Within MACE-MPA-0 (machine-learned potential), ZnPtNi2N (No. 123) is found to have a volume of 11.5 Å³/atom.
Within r2SCAN, SbSeO (No. 139) is found to have a lowest optical phonon at the zone centre (negative if imaginary) of -113.6 cm⁻¹.
Within optPBE-vdW, Fe3CoNi2 (Pmmm) is found to have a density of states within about 0.2 eV of the Fermi level of 0.920 states/eV per atom, a spin polarisation near the Fermi level of -58.00 % and a largest spin moment on one atom of 2.610 μB.
Within EAM (force field), PtAg (No. 166) (at the lattice parameters of PtPd) is found to have a lowest optical phonon at the zone centre (negative if imaginary) of 89.59 cm⁻¹.
scheelite-type ScVO4 (I41/a) (-1% biaxial strain in the (110) plane) was studied in PET-OMAD-S (machine-learned potential), where its volume equals 10.2 Å³/atom. Measurements on unstrained ScVO4 (I41/amd) find a volume of 11.72 Å³/atom (diffraction).
Mg2Al2Te4Se (No. 164) (+1% axial strain along [1-100] at fixed cross-section) was studied in HSE06+D3, where its calculated band gap equals 1.54 eV.
Within HSE06, IrSbP (No. 14) (under biaxial strain of +1.5% in the (001) plane) is found to have a calculated smallest direct gap of 1.401 eV.
Within r2SCAN+D3(BJ), Mg2SiO4 (No. 164) is found to have a volume of 10.3 Å³/atom. As measured, Mg2SiO4 (Pnma) has a volume of 10.31 Å³/atom (77 K, diffraction).
Within HSE06, ordered Co2Ga0.5Al0.5Sn (No. 47) is found to have a calculated band gap of 0.00 eV.
YIrAl2 (Cmcm) was studied in PBEsol, where its elastic Debye temperature equals 310.7 K.
ordered BaTe0.2Se0.8 (No. 71) was studied in PBEsol, where its lowest optical phonon at the zone centre (negative if imaginary) equals 44.38 cm⁻¹, its mean electronic relative permittivity equals 5.679 and its long-wavelength refractive index (mean over directions) equals 2.383.
TaPt2 (No. 71) (under 3 GPa pressure) was studied in EAM (force field) (remark: doubtful: it relaxed to a cell whose proportions differ from the given one's by over 8%; without LO-TO splitting), where its highest zone-center phonon frequency equals 147 cm-1.
Within HSE06, K2PdBr4 (No. 139) is found to have a volume of 35.5 Å³/atom. When K2PdBr4 (P4/mmm) is measured, the volume is 33.79 Å³/atom (diffraction).
ordered ScClI1.5Br0.5 (No. 1) was studied in r2SCAN+D3(BJ), where its volume equals 34.3 Å³/atom.
Within LAK, ordered In0.8Al0.2Sb (No. 119) (remark: doubtful: it includes the strain energy of another functional's geometry) is found to have a formation energy of -0.28 eV/atom.
Within TM, BaPtGa3 (I4mm) is found to have a formation energy of -0.63 eV/atom.
ReIn (P6/mmm) was studied in PBEsol, where its density of states within about 0.2 eV of the Fermi level equals 0.387 states/eV per atom, its shear modulus (Hill average) equals 75.00 GPa, its Young's modulus (Hill average) equals 195.9 GPa, its elastic constant C11 equals 334.7 GPa, its elastic constant C12 equals 161.1 GPa and its elastic constant C13 equals 69.96 GPa.
Within LDA, PtCu2Ga (P4/mmm) is found to have a density of states within about 0.2 eV of the Fermi level of 0.405 states/eV per atom and a mean Fermi velocity of 6.571 10⁵ m/s.
Cs2BaCaZnSe4 (No. 8) was studied in r2SCAN, where its lowest optical phonon at the zone centre (negative if imaginary) equals 10.04 cm⁻¹, its mean electronic relative permittivity equals 4.113 and its long-wavelength refractive index (mean over directions) equals 2.028.
Within PBEsol, WTiZr2S8 (No. 12) is found to have a bulk modulus of 48 GPa.
Within SCAN+rVV10, Sc2IrCo (No. 225) is found to have a density of states within about 0.2 eV of the Fermi level of 0.429 states/eV per atom, a mean Fermi velocity of 5.426 10⁵ m/s, a spin polarisation near the Fermi level of -5.59 % and a largest spin moment on one atom of 1.349 μB.
TiGaB (No. 187) (under biaxial strain of -1% in the (0001) plane) was studied in r2SCAN, where its volume equals 12.0 Å³/atom.
Within r2SCAN, CsPtH2 (Cmcm) is found to have a lowest optical phonon at the zone centre (negative if imaginary) of 19.32 cm⁻¹.
Cu2GeS3 (No. 36) was studied in HSE06, where its calculated band gap equals 1.56 eV. When Cu2GeS3 (Cc) is measured, the band gap is 1.59 eV (exciton photoluminescence).
Within MACE-MPA-0 (machine-learned potential), Na2TlInI4 (P2/m) is found to have a volume of 39.7 Å³/atom.
kagome FeGe was studied in HISS (remark: without LO-TO splitting), where its highest zone-center phonon frequency equals 308 cm-1. As measured, FeGe (cubic B20, P213) has a highest zone-centre phonon of 290 cm⁻¹ (single crystal, far-infrared reflectivity).
Ag3PO4 (No. 161) was studied in r2SCAN, where its calculated smallest direct gap equals 1.079 eV.
anatase (TiO2) (+1.6% axial strain along [001] at fixed cross-section) was studied in DD-RSH-CAM, where its calculated band gap equals 4.68 eV. Measurements on unstrained TiO2 (anatase, I41/amd) find a band gap of 3.26 eV (powder, 300 K, UV-VIS-NIR reflection spectroscopy).
Within r2SCAN+D3(BJ), LiBa2NS (No. 123) is found to have a density of states within about 0.2 eV of the Fermi level of 0.096 states/eV per atom.
MnRh2In (No. 166) was studied in PBEsol, where its density of states within about 0.4 eV of the Fermi level equals 0.560 states/eV per atom and its largest spin moment on one atom equals 3.763 μB.
ordered BeS0.5Te0.5 (No. 122) was studied in PBEsol, where its elastic constant C13 equals 51.80 GPa, its elastic constant C33 equals 125.2 GPa, its elastic constant C44 equals 65.57 GPa, its Poisson's ratio (Hill average) equals 0.222, its longitudinal speed of sound in a polycrystal equals 5.902 km/s and its transverse speed of sound in a polycrystal equals 3.530 km/s.
Within HSE06, NiAg3 (P4/mmm) (remark: without LO-TO splitting) is found to have a highest zone-center phonon frequency of 206 cm-1.